DFT results

At the DFT-r2SCAN level, Li2CdGe (P4/nmm) shows a bulk modulus of 47 GPa.

At the RPBE level, K4RhO4 (I4/m) (compare: mixture) shows a volume in RPBE of 21.03 Å³ per atom, a formation energy in RPBE of -1.057 eV per atom and a largest moment on an atom in RPBE of 1.29 μB.

At the DFT-HSE06 level, KNaO (P4/nmm) shows a calculated least direct gap of 3.85 eV, a density of 2.63 g/cm³ and an energy above competing phases of 10 meV/atom.

According to DFT-r2SCAN, Au3BO3 (R-3c) has a bulk modulus of 89 GPa.

According to r²SCAN with independent particles and HSE06's gap, at 589 nm, BaHg(CO3)2 (P21/c) (gap: HSE06, wavelength: 589, thickness: 500) has a refractive index at 589 nm, if that lies below the direct gap of 1.71 and a birefringence at 589 nm, if that lies below the direct gap of 0.261.

At the DFT-r2SCAN level, HfRh3B (Pm-3m) shows a formation energy of -0.82 eV/atom.

At the DFT-r2SCAN level, ThNi2Si (R-3m) shows a density of 9.47 g/cm³, an energy above competing phases of 12 meV/atom, a cohesive energy of 5.69 eV/atom and a states at Fermi level of 0.87 per eV per atom.

According to DFT-r2SCAN, CaSc2HfO6 (R3) has a density of 5.42 g/cm³, an energy above competing phases of 50 meV/atom and a cohesive energy of 7.06 eV/atom.

At the DFT-PBE level, Fe2CrO6 (I212121) shows a volume of 30.8 Å³/atom.

At the PBE+U level, γ-NaFeO2 shows a formation energy of -1.79 eV/atom. In the lab, NaFeO2 (orthorhombic, Pna21) shows a formation enthalpy of -698.3 kJ/mol, or -1.809 eV/atom (298 K).

According to DFT-PBE, Rb2LiDyBr6 (Fm-3m) has a volume of 34.1 Å³/atom. When Rb2LiDyBr6 (I4/mmm) is measured, the volume is 32.70 Å³/atom (diffraction).

According to DFT-r2SCAN, Rb2HgPdF6 (P4/mbm) has a density of 5.79 g/cm³, an energy above competing phases of 4 meV/atom and a cohesive energy of 3.29 eV/atom.

At the r²SCAN+U level, NiMn2F6 (C2/c) shows a calculated band gap of 4.01 eV.

According to r²SCAN+rVV10, UAsTe (P4/nmm) has a bulk modulus of 74 GPa.

At the r²SCAN+U level, K4MgCr2F11 (Pmma) (remark: the magnetic order is undecided) shows a magnetic moment of 0.39 μB/atom.

At the r²SCAN+rVV10 level, CsAu2N (Fd-3m) shows a density of 8.77 g/cm³, an energy above competing phases of 210 meV/atom and a cohesive energy of 3.33 eV/atom.

According to DFT-PBE, Mg3OI4 (Ima2) has a calculated least direct gap of 3.29 eV.

According to r²SCAN+U, K6Ni5Mn6O23 (P1) has a formation energy of -1.61 eV/atom.

At the r²SCAN+rVV10 level, K2AgZnF6 (I4/m) shows a largest atomic moment of 0.54 μB, a magnetisation of 0.00 T and a lead of parallel spins over the best other order of -5 meV per magnetic atom.

At the DFT-r2SCAN level, RbCo2H6 (Fd-3m) shows a formation energy of -0.07 eV/atom.

At the DFT-HSE06 level, Cs2NaAlAs2 (Ibam) shows a calculated least direct gap of 2.29 eV.

At the PBEsol+DMFT at 600 K with a fixed double counting level, MnGe (P63/mmc) (double counting: fixed, kelvin: 600) shows a magnetic ions' share of the states at the poorer edge of the gap by DMFT, taken as 0 if there is no gap or a wide band sets it of 0.0 %.

According to DFT-r2SCAN, KPd2F5 (Imma) has a largest altermagnetic splitting of 0.34 eV, a mean altermagnetic splitting of 0.047 eV and a lead of the best altermagnetic order over the best other of 0.4 meV per magnetic atom.

According to an optimally tuned hybrid (PBE-based), Tl2HgO2 (C2/m) has a tuned share of exact exchange at short range of 15.6 % and a spread of the Wannier function that it's tuned on of 1.64 Å².

According to DFT-r2SCAN, LiCuGe (I41/amd) has a magnetic moment of 0.00 μB/atom.

At the DFT-r2SCAN level, Cs2TlBiF6 (Fm-3m) shows a formation energy of -2.61 eV/atom.

At the HSE06+D3 level, Th2CTe2 (R-3m) shows a calculated band gap of 0.00 eV.

At the r²SCAN+rVV10 level, Ta3MoS8 (R3m) shows a volume of 19.1 Å³/atom.

According to DFT-r2SCAN, KGaSi2O6 (C2) has a formation energy of -2.64 eV/atom.

According to r²SCAN+rVV10, LiPb2O2Cl (Cm) has a density of 6.50 g/cm³, an energy above competing phases of 29 meV/atom and a cohesive energy of 4.00 eV/atom.

At the DFT-r2SCAN level, Lu2B3C5 (Amm2) shows a formation energy of -0.25 eV/atom.

At the DFT-r2SCAN level, Na2PtSe2 (Cmc21) shows a volume of 22.5 Å³/atom.